Calculated properties

hexagonal OZr, -0.8% uniaxial strain parallel to [1-100] / LAK / volume: 13.3 Å³/atom; vs expt.: unstrained OZr (Fm-3m): volume = 12.33 Å³/atom (diffraction)
cubic Fe3Se4V (P-43m) / r2SCAN (remark: doubtful) / volume: 22.3 Å³/atom